C4H5O3F3 (C2): calculated and measured properties

### Volume
| source | value | notes |
|---|---|---|
| r2SCAN+rVV10 | 9.48 Å³/atom | calculated |
| experiment | 10.18 Å³/atom | 100 K, diffraction |